tetragonal ScGeTaO6 (space group P42nm, No. 102) by r²SCAN -> formation energy -2.91 eV/atom
Hf3Ga5 (space group Pmmm) by LDA (remark: doubtful: it includes the strain energy of another functional's geometry) -> formation energy -0.49 eV/atom
Ti2S3Se (space group Pm) by revTPSS (remark: doubtful: it includes the strain energy of another functional's geometry) -> formation energy -1.29 eV/atom
tetragonal yttrium rhodium phosphide (YRh2P2) (space group P4/nmm, No. 129) by LDA -> formation energy -1.20 eV/atom
orthorhombic Y4S3O4 (space group Amm2, No. 38) by SevenNet-l3i5 (machine-learned potential) -> formation energy -2.85 eV/atom
tetragonal Nb-Ru-Ni compound Nb3Ru4Ni (space group I4/mmm, No. 139) by HSE (remark: doubtful: it includes the strain energy of another functional's geometry) -> formation energy -0.41 eV/atom
tetragonal Ti-Cr compound Ti8Cr (space group I4/mmm, No. 139) by rVV10 (remark: doubtful: it includes the strain energy of another functional's geometry) -> formation energy 0.09 eV/atom
tetragonal Zr-Pd compound ZrPd (space group P4/nmm, No. 129) by SCAN -> formation energy -0.68 eV/atom; vs experiment: ZrPd (Cm): formation enthalpy = -122.6 kJ/mol (high-temperature mixing calorimetry at 1400 K)